First-principles data

beryllium nickel fluoride BeNiF5 in P4/n
functional: DFT-r2SCAN
volume: 10.1 Å³ per atom

K3AlAs2O6 in P-3m1
functional: DFT-r2SCAN
volume: 14.9 Å³ per atom

Zr2Ti3BSb3 in P63/mcm
functional: r2SCAN+rVV10
volume: 18.3 Å³ per atom

Cu3AcTc4O12 in Im-3
functional: DFT-r2SCAN
volume: 10.9 Å³ per atom

fcc ScH2
functional: DFT-r2SCAN
volume: 9.0 Å³ per atom
measured: volume = 9.12 Å³/atom (diffraction)

L12 CoNi3 in Pm-3m
functional: DFT-PBE
volume: 10.9 Å³ per atom

MnTeO4 in I41md
functional: PBE+U
volume: 12.3 Å³ per atom

Y(OH)F2 in Pna21
functional: DFT-PBE
volume: 11.3 Å³ per atom

fluorite-type YbF2, no spin
functional: r2SCANh
volume: 14.2 Å³ per atom

CuB2PS2 in Cc
functional: r2SCANh
volume: 14.1 Å³ per atom

calcium vanadium oxide CaV2O5 in Cmcm
functional: r2SCAN+U+rVV10
volume: 14.3 Å³ per atom

KVTcO5 in P21/m
functional: r2SCAN+U
volume: 14.3 Å³ per atom